VZrCN (P4/nmm, #129) by HISS+SOC -> near-Fermi-level density of states (DOS, window half-width ≈ 0.2 eV) 0.281 states/eV per atom
La$_3$In$_2$Ga (P$\bar{3}$m1, #164) by optPBE-vdW -> average volume per atom 29.9 Å^3/atom
Ga5As4Sb (I-4m2) by HSE06 -> calculated lowest direct bandgap 0.974 eV
SrAgZn$_2$Al (Imm2, #44) by vdW-DF3-opt2 (remark: doubtful: it includes the strain energy of another functional's geometry) -> formation enthalpy -0.26 eV per atom
MoTi3Si4 (Pmm2) by r2SCAN -> volumetric mass density 4.960 g/cc, mean nearest-neighbor separation 2.614 angstrom, unit cell dimension a 3.008 angstrom, lattice parameter b 8.140 angstrom, lattice parameter c 4.811 angstrom, average Mo-site bond length (12 nearest neighbors) 2.748 angstrom
AlB7N8 (P3m1) by PET-OMat-S (machine-learned potential) -> average volume per atom 6.5 Å^3/atom
KMg$_4$SbBi$_2$ (P4/mmm, #123) by PET-OMAD-S (machine-learned potential) -> average volume per atom 30.4 Å^3/atom
NaK2AlF6 (Fm-3m) by r2SCAN+rVV10 -> average volume per atom 13.0 Å^3/atom; vs expt.: volume = 13.36 Å³/atom (diffraction)
Sc$_2$BiSbO$_8$ (Immm, #71) by TASK -> calculated lowest direct bandgap 1.470 eV
CsCl$_2$ (C2/m, #12) by PBEsol -> unit cell dimension a 20.91 angstrom, lattice parameter b 4.707 angstrom, lattice parameter c 4.707 angstrom, volumetric mass density 2.997 g/cc, mean nearest-neighbor separation 2.754 angstrom, angle β between the conventional lattice vectors a and c 102.8 degrees
Na$_2$SnTeO$_6$ (R3, #146) by PBEsol -> electron effective mass m* 0.40 m0
Mg2SiO4 (Fddd) by r2SCAN -> volumetric mass density 3.206 g/cc, mean nearest-neighbor separation 1.735 angstrom, unit cell dimension a 5.827 angstrom, lattice parameter b 9.288 angstrom, lattice parameter c 10.77 angstrom, average Mg-site bond length (6 nearest neighbors) 2.158 angstrom; vs expt.: Mg2SiO4 (forsterite, Pnma): density = 3.22 g/cm³ (specific gravity)